Computed values

Calculations on CdHgTeSe in Cm with PBEsol yield a volume of 31.3 Å³ per atom.

With r²SCAN, we obtain for CN in Pnnm (under biaxial strain of +1% in the (010) plane, other dimensions fixed) a mean distance to the nearest neighbour of 1.439 Å, a shortest distance from N to its first shell of neighbours of 1.439 Å and a longest distance from N to its first shell of neighbours of 1.489 Å.

Calculations on MgZn3S2Se2 in R3m (under uniaxial strain of -1% in the [0001] direction) with MACE-MPA-0 (machine-learned potential) yield an energy relative to the unstrained cell of 0.669 meV/atom and a uniaxial stress, positive in tension of -0.936 GPa.

With PET-MAD-S 1.6 (machine-learned potential), we obtain for palmierite-type Sr3V2O8 (+3% (10-10) biaxial strain) a volume of 14.5 Å³ per atom. Measurements on unstrained Sr3V2O8 (R-3m) find a volume of 14.10 Å³/atom (diffraction).

Calculations on Ca2BeSbBi in Cmc2_1 with PBEsol yield a bulk modulus of 41 GPa.

With PBEsol, we obtain for Zr2Ti2C3 in R-3m a density of states within about 0.2 eV of the Fermi level of 0.623 states/eV per atom, a shear modulus (Hill average) of 73.20 GPa, a Young's modulus (Hill average) of 191.7 GPa, an elastic constant C11 of 374.6 GPa, an elastic constant C12 of 112.9 GPa and an elastic constant C13 of 89.77 GPa.

Calculations on Ta2WC2Si in I4mm with r²SCAN yield a density of states within about 0.2 eV of the Fermi level of 0.401 states/eV per atom, a Drude plasma energy (mean over directions) of 4.167 eV, a Drude plasma energy (in the basal plane) of 5.040 eV, a Drude plasma energy (along c) of 1.139 eV, a resistivity times mean free path, ρλ (mean over directions) of 13.64 10⁻¹⁶ Ω m² and a resistivity times mean free path, ρλ (in the basal plane) of 9.506 10⁻¹⁶ Ω m².

Calculations on Nb3W2Mo in P2/m (+2.25% [001] uniaxial strain, lateral dimensions fixed) with TM yield a density of states within about 0.2 eV of the Fermi level of 0.703 states/eV per atom.

Calculations on Rb2V2Br5Cl in Amm2 with r²SCAN (remark: not the ground state; without LO-TO splitting) yield a highest zone-center phonon of 293 cm⁻¹.

With BEEF-vdW, we obtain for Ta2Mo in P-3m1 a lowest optical phonon at the zone centre (negative if imaginary) of 116.4 cm⁻¹.

Calculations on Ti3Mo in P4/nmm with HSE12+SOC (remark: doubtful) yield a density of states within about 0.2 eV of the Fermi level of 0.946 states/eV per atom.

With HSE06, we obtain for Rb3Na2I5 in Immm a volume of 42.6 Å³ per atom.

With PET-OMAD-S (machine-learned potential), we obtain for NbWSi2C4 in P3m1 a shear modulus (Hill average) of 37.92 GPa, a Young's modulus (Hill average) of 107.4 GPa, an elastic constant C11 of 332.4 GPa, an elastic constant C12 of 125.3 GPa, an elastic constant C13 of 148.4 GPa and an elastic constant C33 of 425.5 GPa.

Calculations on MgHgS2 in Pmc2_1 with r²SCAN yield a calculated smallest direct gap of 1.626 eV.

With Stillinger-Weber (force field), we obtain for Zn4SSe3 in P3m1 (-0.5% (0001) biaxial strain) a volume of 21.9 Å³ per atom.

Calculations on InAl4PAs4 in R3m (+1% (0001) biaxial strain) with PBEsol yield an energy relative to the unstrained cell of 2.143 meV/atom and a mean in-plane stress, positive in tension of 1.470 GPa.